Ti3Ag intermetallic (#194)
functional: PBEsol
cell volume per atom: 17 Å^3/atom
experiment: Ti3Ag (P4/mmm): volume 17.31 Å³/atom (diffraction)

Zn2Ge2P3Bi (#5)
functional: r²SCAN
cell volume per atom: 22 Å^3/atom

LaCu2Ga (R-3m)
functional: r²SCAN-L
cell volume per atom: 20 Å^3/atom

titanium hafnium carbide Ti2HfC (#194)
functional: optB86b-vdW
cell volume per atom: 15 Å^3/atom